Calculated properties

[PBEsol] InBPSb (space group R3m, no. 160), +1.5% equibiaxial strain in (0001): single-crystal elastic constant C33 = 173.7 GPa, single-crystal elastic constant C44 = 37.17 GPa, strain energy = 4.596 meV per atom, average in-plane stress (σxx + σyy)/2 (tensile > 0) = 2.372 GPa, Poisson's ratio (Voigt–Reuss–Hill average) = 0.234, vL (polycrystal) = 4.960 km s⁻¹
[PBEsol] Ba3Al2Si2 (space group Immm): ΔEf = -0.40 eV/atom
[PBEsol] niobium tungsten silicide (NbWSi4) (space group P4/mmm, no. 123), keeping the VWSi4 lattice: room-temperature resistivity = 12.8 μΩ·cm
[PBEsol] L12 LaPd3, -3.6% equibiaxial strain in (001): average volume per atom = 17.3 Å³/atom; vs measured: unstrained LaPd3 (Pm-3m): volume 18.85 Å³/atom (diffraction)
[HSE06@PBE] silicon(IV) selenide (space group P3_221, no. 154): theoretical minimum vertical band gap = 2.471 eV
[PET-MAD-S 1.6+D3(BJ) (machine-learned potential)] lithium zinc thiophosphate (space group I-4, no. 82), under 1.5 GPa pressure: direction-averaged lattice contribution to the thermal conductivity at 300 K = 5.101 W m-1 K-1, phonon thermal conductivity perpendicular to the c-axis at 300 K = 4.579 W m-1 K-1, lattice thermal conductivity in the c direction at 300 K = 6.145 W m-1 K-1, directionally averaged lattice thermal conductivity at 300 K without isotope scattering = 5.162 W m-1 K-1
[PBEsol] Mo-W compound MoW2 (space group I4/mmm, no. 139): basal-plane resistivity scaling figure of merit (ρ0λ) = 7.378 10⁻¹⁶ Ω m², ρλ along the c-axis = 7.186 10⁻¹⁶ Ω m²
[PBEsol] Ga3P2Sb (space group Imm2): hole effective mass (harmonic mean over directions) = 0.129 m₀
[r²SCAN] beta-cristobalite silicon(IV) oxide (space group I-42d, no. 122), under 2 GPa pressure: average volume per atom = 13.9 Å³/atom; vs measured: SiO2 (P3221) at ambient pressure: volume 12.58 Å³/atom (298 K, diffraction)
[LDA] CoPtNiAl3 (space group P4mm), on the lattice of IrPtNiAl3: net spin moment = 0.04 μ_B/atom
[PET-OMAD-S (machine-learned potential)] MgZnSSe (space group P3m1, no. 156): compression modulus = 58 GPa
[BLYP] niobium hemicarbide (space group P-3m1, no. 164): mean density of states in a window of roughly ±0.2 eV centred on EF = 0.490 states/eV per atom